First-principles data

Calculations on AlGa7Sb8 [Pmm2] (-2.4% (001) biaxial strain) with r2SCAN meta-GGA yield a calculated min. direct gap of 0.681 eV.

With SevenNet-0 (machine-learned potential), we obtain for AgNiSi4 [P4/mmm] (-2% (001) biaxial strain) an E_strain of 3.207 meV atom⁻¹ and a mean biaxial stress (tension positive) of -1.650 GPa.

Calculations on Cu2NiCo2 [R3m] with MACE-MPA-0 (machine-learned potential) (remark: without LO-TO splitting) yield a highest-frequency Γ mode without LO–TO splitting of 251 cm-1.

With GGA-PBEsol, we obtain for Li2AgIn [F-43m] a B_0 of 51 GPa.

Calculations on RuIr2Si6 [I4/mmm] with DFT-LDA (remark: doubtful: it includes the strain energy of another functional's geometry) yield an E_f of -0.46 eV per atom.

Calculations on Pd2Ni2SiGe3 [Pm] with GGA-PBEsol yield a volume of 14.2 Å³/atom.

With r2SCAN meta-GGA, we obtain for CoCu2O3 [P21/m] a magnetic moment of 0.00 Bohr magnetons per atom.

With GGA-PBEsol, we obtain for TaMg2Sb3O12 [Cmm2] a B_0 of 175 GPa.

Calculations on MoNbS4 [P-6m2] (+3% (0001) biaxial strain) with PBE+D3(BJ) yield a N(E) within ~0.2 eV of E_F of 0.473 states/eV per atom, an E_strain of 25.45 meV atom⁻¹ and a mean biaxial stress (tension positive) of 7.033 GPa.

With PET-OMat-S (machine-learned potential), we obtain for BVSi2 [R3m] (at a pressure of 4 GPa) a volume of 12.1 Å³/atom.

In experiments on TiO2 (I41/amd), the highest zone-centre phonon is 639 cm⁻¹ (anatase, powder, Raman). With GGA-PBE, we obtain for anatase TiO2 (remark: without LO-TO splitting) a highest-frequency Γ mode without LO–TO splitting of 601 cm-1.

Calculations on Cu3CdS2Se2 [P3m1] with GGA-PBEsol yield an E_f of -0.20 eV per atom.